Computed values

In1 Na1 (Fd-3m), under biaxial strain of +2.4% in the (001) plane, other dimensions fixed by PBEsol → basal-plane ρλ 27.78 10⁻¹⁶ Ω m², ρλ figure of merit for c-axis transport 30.14 10⁻¹⁶ Ω m², strain-induced change in total energy 4.527 meV atom⁻¹, mean biaxial stress (tension positive) 1.159 GPa
antifluorite Na2Se (Fm-3m), at 1 GPa by PBEsol → lowest optical phonon frequency at Γ (imaginary shown as negative) 171.7 cm^-1, average lattice thermal conductivity at room temperature 5.553 W/m·K, lattice thermal conductivity (κxx + κyy + κzz)/3 at room temperature with one isotope per element 5.625 W/m·K
WTaGe2Si2 (P4mm) by MACE-MPA-0 (machine-learned potential) → G_VRH 122.4 GPa, Hill Young's modulus EH 297.9 GPa, C11 298.2 GPa, C12 129.2 GPa, C13 87.18 GPa, C33 377.3 GPa
antifluorite Li2Se (Fm-3m), -0.8% uniaxial strain along [001] by PBEsol → mass density 2.946 g/cc, avg. NN distance rNN 2.571 angstrom, shortest bond length from Se to its first coordination sphere 2.571 angstrom, maximum distance from Se to its first-shell neighbors 2.571 angstrom, avg. transverse strain εT 0.173 %; vs lab value: unstrained Li2Se (Fm-3m): density 2.91 g/cm³
Bi2 Mg2 Sr1 (P-3m1) by PET-OMat-S (machine-learned potential) → volume per atom 33 Å³ per atom
Ga1 N3 Sc1 Y1 (P3m1) by LDA → directionally averaged hole effective mass (harmonic mean) 0.621 m_e
D022 TaAl3 (I4/mmm) by PBEsol → density of electronic states g(E) within roughly 0.2 eV on either side of the Fermi level 0.155 states/eV per atom, average band velocity magnitude at EF 3.452 10⁵ m/s, ħω_p (directional average) 1.980 eV, ωp (basal plane) 1.932 eV, Drude plasma frequency for light polarized along c 2.071 eV, (ρλ)_avg over directions 50.15 10⁻¹⁶ Ω m²
matlockite-type BaFI by PBEsol → G_VRH 17.01 GPa, Hill Young's modulus EH 43.66 GPa, C11 60.59 GPa, C12 24.85 GPa, C13 27.16 GPa; vs lab value: C11 55.8 GPa (sound velocities)
S2 V3 (R32), lattice parameters set to Ni3S2 values by PBE → density of electronic states g(E) within roughly 0.2 eV on either side of the Fermi level 1.033 states/eV per atom
Ag1 Cu2 Pt1 (I-4m2) by r²SCAN → (ρλ)_avg over directions 9.441 10⁻¹⁶ Ω m², basal-plane ρλ 9.466 10⁻¹⁶ Ω m², ρλ figure of merit for c-axis transport 9.393 10⁻¹⁶ Ω m², Hill-averaged Poisson ratio 0.409
K2PdBr4 (P4/mmm), on the lattice of K2PdCl4 by TPSS → calculated band gap 1.1 eV; vs lab value: unstrained K2PdBr4 (P4/mmm): optical gap 1.82 eV (single crystal, 8 K, optical absorption)
C2 Mo1 Ta1 (P-6m2) by WC → calculated band gap 0.0 eV
ordered Sn0.5Ge0.5 (P-3m1) by MS2 → density of electronic states g(E) within roughly 0.2 eV on either side of the Fermi level 0.201 states/eV per atom, average band velocity magnitude at EF 4.340 10⁵ m/s
germanium oxide (GeO2) (I4_1/amd) by PBE → E − E_rutile 53.32 meV atom⁻¹
Cu2 La1 O4 Y1 (P2/m) by LDA → formation energy per atom -2.6 eV per atom
Cd3 Hf1 (I4/mmm) by r²SCAN → volume per atom 21 Å³ per atom
gray antimony (Sb), under 2 GPa by PBEsol → bulk modulus B0 56 GPa; vs lab value: Sb (R-3m) at ambient pressure: bulk modulus 41.1 GPa (298 K)
bcc molybdenum, -1.6% isotropic strain within the (001) plane by PET-OMat-S (machine-learned potential) → volume per atom 15 Å³ per atom; vs lab value: unstrained Mo (Im-3m): volume 15.59 Å³/atom (diffraction)
ThCr2Si2-type BaCu2S2, under biaxial strain of +3% in the (001) plane, other dimensions fixed by HSEsol → calculated band gap 1.2 eV; vs lab value: unstrained BaCu2S2 (phase not stated): band gap 2.3 eV
rock-salt TiN (Fm-3m), +2.4% uniaxial strain along [001] by MEAM (force field) → volume per atom 10 Å³ per atom; vs lab value: unstrained TiN (Fm-3m): volume 9.51 Å³/atom (diffraction)
ordered HgSe0.5S0.5 (P-4m2) by PET-OMAD-S (machine-learned potential) → volume per atom 27 Å³ per atom
In1 N3 Sc1 Y1 (I4mm) by r²SCAN (remark: doubtful) → electron effective mass 0.33 m_e
griceite (lithium fluoride), under 12 GPa by GLLB-SC → electron effective mass 0.97 m_e
rock-salt barium monotelluride, -1% isotropic strain within the (110) plane by PBEsol → mass density 5.310 g/cc, avg. NN distance rNN 3.440 angstrom, shortest bond length from Te to its first coordination sphere 3.440 angstrom, maximum distance from Te to its first-shell neighbors 3.471 angstrom, perpendicular strain ε⊥ along the (110) normal 0.770 %; vs lab value: unstrained BaTe (Fm-3m): density 5.13 g/cm³ (298 K)
B1 Ga1 P1 Sb1 (P3m1) by PBEsol (remark: doubtful) → static dielectric constant κ 12
cadmium diarsenide (CdAs2) (I4_122) by r2SCAN+D4 → volume per atom 25 Å³ per atom
C1 Hf2 N2 Nb1 (P3m1) by PBEsol → bulk modulus B0 282 GPa
ordered GaAs0.75Sb0.25 (I-42m) by PET-OMAD-S (machine-learned potential) → volume per atom 24 Å³ per atom
Hg1 Na2 O2 (I4/mmm), under 7.5 GPa by PBEsol → lowest optical phonon frequency at Γ (imaginary shown as negative) 102.4 cm^-1, κL perpendicular to c at room temperature 11.45 W/m·K
ordered Hf0.5Ti0.5N (R3m) by PET-MAD-S 1.6 (machine-learned potential) → formation energy per atom -1.7 eV per atom
AlBN2 (P3m1) by LDA → mean clamped-ion dielectric constant 4.874, static refractive index n(0) averaged over directions 2.208, birefringence (ne − no) 0.007
SiGeO4 (Cmmm) by LDA → directionally averaged hole effective mass (harmonic mean) 1.265 m_e